Computed values

When FeCo$_2$O$_4$ spinel is calculated with DFT (PBE), the atomic volume is 9.6 Å^3/atom. We ran MACE-MPA-0 (machine-learned potential) on rhombohedral Mo1 S2 Se2 Sn1 (R3m) (remark: doubtful: it includes the strain energy of another functional's geometry) and found that its heat of formation is -0.31 eV/atom. When tetragonal Co1 Ni1 Si1 Sn1 (P4mm) (-1% biaxial strain in the (001) plane) is calculated with DFT (LDA), the atomic volume is 13.2 Å^3/atom. We ran WC on PdNiGeSi (Pmn21) and found that its electronic density of states near the Fermi level (within about 0.2 eV) is 0.263 states/eV per atom. We ran DFT (PBE) on Hg4GeS6 (Cc) (-0.75% biaxial strain in the (001) plane) and found that its E$_{strain}$ is 0.657 meV/atom and its ⟨σ$_∥$⟩ (tension positive) is -0.469 GPa. We ran BLYP on trigonal N2 Nb1 V1 (P3m1) (at 10 GPa) and found that its atomic volume is 11.5 Å^3/atom. When ZnCdGa4O8 (F-43m) (at 7.5 GPa) is calculated with HSE06@PBE, the calculated bandgap is 3.87 eV. We ran DFT (PBE) on orthorhombic ordered AlSb$_{0.75}$As$_{0.25}$ (Amm2) (remark: without LO-TO splitting) and found that its highest phonon wavenumber at q = 0 (without LO–TO splitting) is 340 cm⁻¹. We ran GFN1-xTB (tight binding) on InGaP2 (P3m1) (+3% biaxial strain in the (0001) plane) and found that its atomic volume is 25.2 Å^3/atom. We ran MS2 on hexagonal ordered InGa$_{0.5}$Al$_{0.5}$O$_3$ (P$\bar{6}$m2) (remark: doubtful) and found that its hole eff. mass (directional harmonic avg.) is 1.934 mₑ. We ran PBE+D3(BJ) on trigonal Cl1 N1 Zn2 (P3m1) (+3% biaxial strain in the (0001) plane, other dimensions held) and found that its min. optical phonon freq. at Γ (imag. as negative) is 69.18 cm⁻¹. When orthorhombic Ca3 Se1 Si1 (Imma) (-3% biaxial strain in the (001) plane, other dimensions held) is calculated with DFT (PBEsol) (remark: without LO-TO splitting), the highest phonon wavenumber at q = 0 (without LO–TO splitting) is 318 cm⁻¹. We ran DFT (LDA) on cubic Au1 Cd1 Li1 Sn1 (F$\bar{4}$3m) and found that its atomic volume is 18.2 Å^3/atom. When FePdCo2 (I4/mmm) is calculated with DFT (PBEsol), the electronic density of states near the Fermi level (within about 0.2 eV) is 0.971 states/eV per atom, the mean carrier speed at the Fermi energy is 3.211 10⁵ m/s, the spin polarization near E$_F$ is -69.23 % and the largest local magnetic moment (spin contribution) is 2.709 μB. We ran DFT (LDA) on tetragonal As2 Sc1 Y1 (P4/mmm) and found that its incompressibility is 92 GPa. We ran DFT (r2SCAN) on tetragonal Se1 Sn1 (P4$_2$/mmc) and found that its incompressibility is 35 GPa. Measurements on Se1 Sn1 (Pnma) find a bulk modulus of 31 GPa (isothermal).